DFT results

According to r2SCAN+D3(BJ), C15H7Cl2N4O2 (P21/c) (at 0.5 GPa) (remark: without LO-TO splitting) has an ω_max(Γ) of 3261 cm⁻¹.
Experiment gives CO2 (alpha-CO2 (cubic), Pa-3) a highest zone-centre phonon of 2344 cm⁻¹ (film, 65 K, infrared transmission spectroscopy). At the HSE06+D3 level, CO2 (P42/mnm) (4 GPa) (remark: without LO-TO splitting) shows an ω_max(Γ) of 2442 cm⁻¹.
According to PET-OMat-S (machine-learned potential), NbIr2Co (Ama2) (remark: without LO-TO splitting) has an ω_max(Γ) of 227 cm⁻¹.
At the SevenNet-l3i5 (machine-learned potential) level, KLuFeCl6 (P312) (remark: without LO-TO splitting) shows an ω_max(Γ) of 260 cm⁻¹.
According to SevenNet-0 (machine-learned potential), NpF4 (I41/amd) (remark: doubtful: it relaxed to a cell whose proportions differ from the given one's by over 8%; without LO-TO splitting) has an ω_max(Γ) of 410 cm⁻¹.
At the MACE-MPA-0+D3(BJ) (machine-learned potential) level, Ga7AlTeSe7 (P3m1) (remark: without LO-TO splitting) shows an ω_max(Γ) of 389 cm⁻¹.
At the PET-OMat-S (machine-learned potential) level, NiTlSe (C2/m) (remark: without LO-TO splitting) shows an ω_max(Γ) of 282 cm⁻¹.
According to r2SCAN+D3(BJ), C18H14O2S2 (P-1) (2 GPa) (remark: without LO-TO splitting) has an ω_max(Γ) of 3223 cm⁻¹.
According to r2SCAN, Cd2Be4Se3Te3 (P3m1) (remark: without LO-TO splitting) has an ω_max(Γ) of 547 cm⁻¹.
At the MACE-MPA-0 (machine-learned potential) level, InYAl2N4 (P3m1) (remark: without LO-TO splitting) shows an ω_max(Γ) of 729 cm⁻¹.
In the lab, FeSi (cubic, P213) at ambient pressure shows a highest zone-centre phonon of 466 cm⁻¹ (single crystal, 20 K, infrared reflectivity with Kramers-Kronig analysis). At the PBEsol level, epsilon-FeSi (P213) (4 GPa) (remark: without LO-TO splitting) shows an ω_max(Γ) of 493 cm⁻¹.
At the PET-OMAD-S (machine-learned potential) level, Ga5InP4Sb2 (P3m1) (remark: without LO-TO splitting) shows an ω_max(Γ) of 351 cm⁻¹.
At the MACE-MPA-0 (machine-learned potential) level, Pb7SnS8 (Fm-3m) (remark: without LO-TO splitting) shows an ω_max(Γ) of 223 cm⁻¹.
At the PBEsol level, Y3C2 (R-3m) (remark: without LO-TO splitting) shows an ω_max(Γ) of 524 cm⁻¹.
At the PBEsol level, InAlO3 (R3c) ((10-10) biaxial strain, ε = -1%) (remark: without LO-TO splitting) shows an ω_max(Γ) of 689 cm⁻¹.
According to PBEsol, BeGePSb (Cc) (remark: without LO-TO splitting) has an ω_max(Γ) of 610 cm⁻¹.
At the PBEsol level, Zn2BiI (P4/mmm) (remark: without LO-TO splitting) shows an ω_max(Γ) of 128 cm⁻¹.
At the PET-MAD-S 1.6 (machine-learned potential) level, KBrCl6 (C2/m) (remark: without LO-TO splitting) shows an ω_max(Γ) of 469 cm⁻¹.
At the SevenNet-l3i5 (machine-learned potential) level, TaCoSi (F-43m) (remark: without LO-TO splitting) shows an ω_max(Γ) of 312 cm⁻¹.
According to PBEsol, Sr5PbSe6 (P-31m) (remark: without LO-TO splitting) has an ω_max(Γ) of 174 cm⁻¹.
According to SevenNet-0 (machine-learned potential), AgCuHgSnTe4 (I-4) (remark: without LO-TO splitting) has an ω_max(Γ) of 157 cm⁻¹.
At the SevenNet-0 (machine-learned potential) level, NaRuO3 (P21/m) (remark: without LO-TO splitting) shows an ω_max(Γ) of 819 cm⁻¹.
At the PET-OMAD-S (machine-learned potential) level, HfWAg (P4/nmm) (remark: without LO-TO splitting) shows an ω_max(Γ) of 208 cm⁻¹.
At the PBEsol level, Rb4CdAs2 (R-3m) (remark: without LO-TO splitting) shows an ω_max(Γ) of 254 cm⁻¹.
At the SevenNet-0 (machine-learned potential) level, FeBiO (R-3m) (remark: without LO-TO splitting) shows an ω_max(Γ) of 371 cm⁻¹.
At the PBEsol level, Nb4Co3Ni (Amm2) (remark: without LO-TO splitting) shows an ω_max(Γ) of 255 cm⁻¹.
Experiment gives Ba2CdWO6 (Fm-3m) at ambient pressure a highest zone-centre phonon of 845 cm⁻¹ (powder, Raman). According to PBEsol, double perovskite Ba2CdWO6 (3 GPa) (remark: without LO-TO splitting) has an ω_max(Γ) of 860 cm⁻¹.
According to PET-OMat-S (machine-learned potential), Ti4RuAl5 (P4/mmm) (remark: without LO-TO splitting) has an ω_max(Γ) of 328 cm⁻¹.
According to PBEsol+D3(BJ), SnZn3S2Se2 (Cmm2) (remark: doubtful: it relaxed to a cell whose proportions differ from the given one's by over 8%; without LO-TO splitting) has an ω_max(Γ) of 361 cm⁻¹.
At the PBEsol level, Hf2TaRu (P4/mmm) (remark: without LO-TO splitting) shows an ω_max(Γ) of 179 cm⁻¹.
According to PBEsol, Au2AgIn (I4/mmm) (remark: without LO-TO splitting) has an ω_max(Γ) of 146 cm⁻¹.
According to EAM (force field), Co3AlCu2 (Amm2) (remark: without LO-TO splitting) has an ω_max(Γ) of 316 cm⁻¹.